First-principles data

crystal; space group; system; lab value; functional; result
Al₃NiTi₂; R-3m; on the lattice of Ti2PdAl3; -; HISS; calculated band gap 0.0 eV
PdK₂O₃; C2/m; -; -; evGW0@r2SCAN; calculated band gap 2.3 eV
Bi₃Ba₂; Immm; +1% biaxial strain in the (001) plane; unstrained Bi3Ba2 (Immm): volume = 38.43 Å³/atom (293 K, diffraction); r2SCAN; cell volume per atom 40 Å3/atom
In₂SrO₄; Pnma; -; band gap = 3.6 eV (tunnel structure); MGGAC; calculated direct band gap 3.022 eV
ordered Ga₀.₅Al₀.₅P₀.₂₅As₀.₇₅; Fmm2; -1.5% biaxial strain in the (001) plane; -; OFR2; "energy relative to the unstrained structure 3.876 meV per atom; mean in-plane stress σ_∥ (positive = tensile) -1.931 GPa"
Ni2AuIn; P4/mmm; -; -; r2SCAN; cell volume per atom 14 Å3/atom
GaCu₆Hf; P4/mmm; -; -; r2SCAN; ΔE_f 0.0 eV per atom
HgRb₂GeSe₄; I-42m; -; -; PBEsol+D3(BJ); average electron effective mass 0.39 mₑ